{"formula": "monoclinic GaCl2I", "sg": "C2/m", "xc": "HSE06+D3", "smallest first-neighbour distance of iodine [Å]": 2.462, "maximum first-shell I–neighbour separation r_max [Å]": 2.462}
{"formula": "Al4PAs2Sb", "sg": "P-4m2", "case": "on the lattice of Ga4PAs2Sb", "xc": "TPSS", "computed lowest direct bandgap [eV]": 1.119}
{"formula": "tetragonal Mn3Ni2", "sg": "P4/mmm", "xc": "r2SCAN", "remark": "doubtful; without LO-TO splitting", "top zone-centre optical mode [1/cm]": 271}
{"formula": "tetragonal Hf3Rh2Cu", "sg": "P4/mmm", "xc": "HSE06", "bulk modulus B [GPa]": 165}
{"formula": "TaMn2", "sg": "I4/mmm", "xc": "HSE12+SOC", "V/N [Å³/atom]": 13.3, "lab value": "TaMn2 (P63/mmc): volume 13.26 Å³/atom (diffraction)"}
{"formula": "rhombohedral NaBiTi2O6", "sg": "R3", "xc": "LDA", "V/N [Å³/atom]": 11.3}
{"formula": "orthorhombic Sc2Ni2Sn", "sg": "Immm", "xc": "vdW-DF2", "ΔHf [eV/atom]": -0.52}
{"formula": "monoclinic LuDyO4", "sg": "Cm", "xc": "SevenNet-0 (machine-learned potential)", "remark": "doubtful: it relaxed to a cell whose proportions differ from the given one's by over 8%; without LO-TO splitting", "top zone-centre optical mode [1/cm]": 635}
{"formula": "tetragonal YSi2NbO8", "sg": "I-4m2", "xc": "PBEsol", "C13 [GPa]": 134.2, "C33 [GPa]": 468.1, "C44 [GPa]": 89.98, "isotropic Poisson ratio (VRH)": 0.302, "polycrystalline longitudinal sound velocity [km/s]": 8.525, "S-wave velocity of the polycrystalline material [km/s]": 4.536}
{"formula": "orthorhombic Ti3Fe", "sg": "Immm", "xc": "PBEsol", "remark": "without LO-TO splitting", "top zone-centre optical mode [1/cm]": 297}
{"formula": "In5P2As3", "sg": "Cm", "xc": "r2SCAN+D3(BJ)-ATM", "ΔHf [eV/atom]": -0.37}
{"formula": "tetragonal ZrTi2TaGe2", "sg": "P4mm", "xc": "PBEsol", "C33 [GPa]": 313.6, "C44 [GPa]": 87.28, "Drude ħω_p (rms average over x, y and z) [eV]": 3.622, "free-carrier plasma energy in the ab plane [eV]": 4.032, "unscreened plasma frequency along c [eV]": 2.615, "ρ0λ averaged over transport directions [10⁻¹⁶ Ω m²]": 13.45}
{"formula": "B2 TiCo", "case": "[001], [110] shear strain component = +4.5%", "xc": "HSE06", "density of electronic states g(E) within roughly 0.2 eV on either side of the Fermi level [states/eV per atom]": 0.306, "electron spin polarization in an energy window around EF [%]": 59.30, "largest local magnetic moment (spin contribution) [Bohr magnetons]": 1.678}
{"formula": "rhombohedral GeH", "sg": "R-3m", "xc": "SevenNet-l3i5+D3(BJ) (machine-learned potential)", "V/N [Å³/atom]": 15.4}
{"formula": "trigonal In2Al4N3Sb3", "sg": "P3m1", "xc": "HSE06", "computed band gap [eV]": 0.00}
{"formula": "trigonal Ga2Al4N5P", "sg": "P3m1", "case": "+0.75% isotropic strain within the (11-20) plane", "xc": "r2SCAN+rVV10", "density of electronic states g(E) within roughly 0.4 eV on either side of the Fermi level [states/eV per atom]": 0.048, "energy relative to the unstrained structure [meV/atom]": 1.466, "average in-plane stress (tensile positive) [GPa]": 2.635}
{"formula": "RbNaI2O6", "sg": "Pm", "xc": "HSE06", "theoretical density [g/cm^3]": 3.955, "mean nearest-neighbour distance [Å]": 1.974, "unit-cell parameter a [Å]": 4.619, "b lattice parameter [Å]": 6.265, "unit-cell edge length c [Å]": 6.685, "angle β between the conventional lattice vectors a and c [deg]": 95.92}
{"formula": "BaAuO2", "sg": "P63/mmc", "xc": "LDA", "density of electronic states g(E) within roughly 0.2 eV on either side of the Fermi level [states/eV per atom]": 1.507}
{"formula": "ZrRhCoAl", "sg": "F-43m", "xc": "PBEsol", "remark": "not the ground state", "bulk modulus B [GPa]": 180}
{"formula": "LaAg2Zn", "sg": "R-3m", "xc": "PBEsol", "density of electronic states g(E) within roughly 0.2 eV on either side of the Fermi level [states/eV per atom]": 0.684, "mean carrier speed at the Fermi energy [10⁵ m/s]": 4.776, "GH [GPa]": 25.28, "VRH Young's modulus [GPa]": 67.74, "C11 [GPa]": 121.1, "C12 [GPa]": 63.73}
{"formula": "WRe2S5Te", "sg": "Cm", "xc": "r2SCAN+D3(BJ)", "V/N [Å³/atom]": 19.4}
{"formula": "trigonal TiSi2O6", "sg": "P-31m", "xc": "HSE06", "computed band gap [eV]": 3.87}
{"formula": "monoclinic BSH", "sg": "P2_1/m", "xc": "rVV10", "V/N [Å³/atom]": 13.1}
{"formula": "3R-GaSe", "xc": "PBEsol+D3(BJ)", "remark": "doubtful: it includes the strain energy of another functional's geometry", "total energy with respect to the P63/mmc structure [meV/atom]": -0.29}